First-principles data

Q: What does the RPA on the spins' coupling (on r2SCAN+U's orbitals) give for Ni₂V₄O₉ [Cc, No. 9]?
A: The RPA ferromagnetic stabilization energy is -25 meV per magnetic atom.

Task: estimate the r2SCAN+rVV10 result for Sr₂NiGa [R3m, No. 160].
Answer: modulus of rigidity (G) 6 GPa and Young modulus 18 GPa

Task: estimate the G0W0 from r2SCAN (with r2SCAN's spin-orbit coupling added) result for Zn₃Te₂Se [Cc, No. 9].
Answer: calculated minimum direct band gap (G0W0+SOC) 2.28 eV and calculated offset of the smallest direct gap above the band gap in G0W0 with SOC 0.00 eV

Q: What does DFT (r2SCAN) give for YSc₂O₄ [Pm, No. 6]?
A: The bulk elastic modulus is 166 GPa.

Q: What does DFT (r2SCAN) give for a (112)-oriented scheelite-type AgTcO₄ surface [I4₁/a, No. 88]?
A: The surface formation energy is 0.24 J m⁻².

When Mn2Sn (P63/mmc) is measured, the saturation magnetisation is 0.59 T (at liquid air temperature).
Q: What does DFT (r2SCAN) give for Mn₂Sn [P6₃/mmc, No. 194]?
A: The largest local moment is 4.04 μB, the μ0M is 0.00 T, the magnitude of the spin polarisation of the Fermi-level density of states is 0.00 % and the energetic preference for ferromagnetism over the lowest-lying alternative ordering is -49 meV per magnetic atom.

Q: What does GW (G0W0 from HSE06) give for BeWO₄ [P2/c, No. 13]?
A: The calculated band gap is 5.72 eV.

As measured, Ba3As14 (P21/c) has a volume of 27.58 Å³/atom (diffraction).
Task: estimate the DFT (r2SCAN) result for Ba₃As₁₄ [P2₁/c, No. 14].
Answer: volume per atom 29.0 Å3/atom